{"formula": "LaGaSe2", "sg": "Cmcm", "case": "(001) surface plane, 8.4 Å film", "xc": "r2SCAN", "remark": "doubtful: the gap is so narrow that the bands may be crossed or inverted", "calculated direct band gap [eV]": 0.067}
{"formula": "CmO2", "sg": "Fm-3m", "xc": "HSE06", "largest local spin magnetic moment μ_spin [μB]": 5.816}
{"formula": "pyrite-type SnO2", "xc": "LDA", "calculated maximum gap around the Fermi energy [eV]": 0.897, "calculated energy gap between occupied and unoccupied states [eV]": 0.897, "expt.": "SnO2 (phase not stated): band gap 3.5 eV (before swift heavy ion irradiation)"}
{"formula": "CdAl4P4Se", "sg": "R3m", "case": "neutral P-site vacancy (site 2 of 4), 40-atom cell", "xc": "HSE06", "calculated energy gap between occupied and unoccupied states [eV]": 0.000}
{"formula": "Sc4ZrZn", "sg": "P4/mmm", "xc": "r2SCAN+SOC", "DOS within ~0.4 eV of EF [states/eV per atom]": 1.191}
{"formula": "Ti4C2O", "sg": "C2/m", "case": "(001) surface, 13.9 Å film", "xc": "optB88-vdW", "DOS within ~0.2 eV of EF [states/eV per atom]": 0.602}
{"formula": "W2MoCrN4", "sg": "P-6m2", "case": "neutral W-site vacancy, 32-atom cell, from the pure elements", "xc": "r2SCAN+SOC", "formation energy [eV]": -0.58}
{"formula": "Ti6Ru5Ir", "sg": "Immm", "case": "(001) surface plane, 6.5 Å film", "xc": "MACE-MPA-0 (machine-learned potential)", "γ_surf [J m-2]": 2.35}
{"formula": "Sc3CoIn2", "sg": "P4/mmm", "case": "(110) surface, 4.5 Å film", "xc": "r2SCAN+rVV10", "calculated bandgap energy [eV]": 0.00}
{"formula": "NiCuAl2", "sg": "Fm-3m", "case": "(110) surface, 6.2 Å film", "xc": "HSE06", "remark": "doubtful", "workfunction [eV]": 4.74}
{"formula": "Mo2CoNiSi2", "sg": "R3m", "xc": "PET-OMat-S (machine-learned potential)", "V/N [Å^3/atom]": 14.4}
{"formula": "Hf5ZrS2Se10", "sg": "P1", "xc": "evGW0@r2SCAN", "calculated bandgap energy [eV]": 1.29}
{"formula": "CaBi2O4", "sg": "C2/m", "case": "(001) surface plane, 12.2 Å film", "xc": "HSE06", "electron affinity χ [eV]": 3.03}
{"formula": "Ca2Sn2AsP", "sg": "P4mm", "case": "(110) surface, 11.8 Å film", "xc": "r2SCAN", "workfunction [eV]": 3.91}
{"formula": "IrPTe", "sg": "P2_13", "case": "(001) surface plane, 12.0 Å film", "xc": "HISS", "calculated direct band gap [eV]": 1.099}
{"formula": "Pt4Sn", "sg": "Imma", "case": "(001) surface plane, 14.7 Å film", "xc": "r2SCAN+SOC", "remark": "doubtful: it includes the strain energy of another functional's geometry", "γ_surf [J m-2]": 1.74}
{"formula": "Ti2VSe6", "sg": "C2/m", "case": "sheet, 1 layer", "xc": "PBEsol+DMFT", "largest local d moment surviving at long times in the paramagnet [μB]": 1.121, "highest instantaneous on-site magnetic moment of the d electrons [μB]": 2.036, "mass enhancement m*/m": 1.839}
{"formula": "Ba2WAlO6", "sg": "Fm-3m", "case": "Zn replacing Al, 1 in 4", "xc": "r2SCAN+SOC", "substitution energy E_sub [eV]": 2.16}
{"formula": "CdSiN2", "sg": "Pna2_1", "case": "(010) surface plane, 13.3 Å film", "xc": "LDA", "valence band maximum below the vacuum level [eV]": 5.99}
{"formula": "HfNbAg", "sg": "P4/nmm", "xc": "HSE06", "remark": "doubtful: it includes the strain energy of another functional's geometry", "formation enthalpy [eV atom⁻¹]": -0.06}
{"formula": "AgCuTl2Cl6", "sg": "I4/mmm", "case": "(100) surface plane, 13.7 Å film", "xc": "r2SCAN+SOC", "calculated bandgap energy [eV]": 0.00}
{"formula": "NbW3S6Se2", "sg": "P-6m2", "case": "neutral antisite Se on the W sublattice (site 2 of 2), 36-atom cell", "xc": "r2SCAN+rVV10", "mean outward displacement of first-shell atoms from the defect site [Å]": 0.128, "maximum host-atom displacement [Å]": 0.175}
{"formula": "CsRb2Au3As2", "sg": "R-3m", "xc": "OFR2", "calculated bandgap energy [eV]": 1.28}
{"formula": "ordered Pd4Te0.5Se0.5", "sg": "C2", "xc": "PET-OMAD-S (machine-learned potential)", "V/N [Å^3/atom]": 15.6}
{"formula": "Mg3Y3PtPd2", "sg": "P31m", "case": "neutral Mg-on-Pd antisite, 54-atom cell", "xc": "LAK", "DOS within ~0.4 eV of EF [states/eV per atom]": 0.684}
{"formula": "HfS2", "sg": "Fd-3m", "xc": "HSE06", "calculated bandgap energy [eV]": 1.45, "expt.": "HfS2 (1T layered, P-3m1): band gap 2.0 eV"}
{"formula": "BiInO3", "sg": "Pnma", "case": "(001) surface, 5.6 Å film", "xc": "r2SCAN", "γ_surf [J m-2]": 0.56}
{"formula": "Ir2CuZn5", "sg": "I4/mmm", "case": "Pd substituting for Ir, 1 in 8", "xc": "r2SCAN-L", "DOS within ~0.4 eV of EF [states/eV per atom]": 0.348}
{"formula": "InAlO3", "sg": "Cmc2_1", "xc": "r2SCAN+D3(BJ)", "remark": "doubtful: two programs disagree under rev-vdW-DF2", "b-axis length [Å]": 14.80}
{"formula": "Mn2FeRuNi2Ga2", "sg": "P-4m2", "xc": "r2SCAN", "DOS within ~0.4 eV of EF [states/eV per atom]": 0.546, "spin polarization ratio near the Fermi energy [%]": 56.10, "largest local spin magnetic moment μ_spin [μB]": 3.339, "orbital moment m_orb of the most strongly magnetic element [μB]": 0.023, "energy of mixing ΔE_mix (reference states: MnRuNiGa and MnFeNiGa, both in space group F-43m) [meV per atom]": -2.039}
{"formula": "Sc8SiAs3Te4", "sg": "R-3m", "case": "S replacing Te (site 1 of 2), 1 in 8", "xc": "r2SCAN+SOC", "DOS within ~0.4 eV of EF [states/eV per atom]": 0.390}
{"formula": "Mo2GaC MAX phase", "case": "Sn replacing Mo, 1 in 16", "xc": "r2SCAN+SOC", "remark": "doubtful: it includes the strain energy of another functional's geometry", "substitution energy E_sub [eV]": 3.44}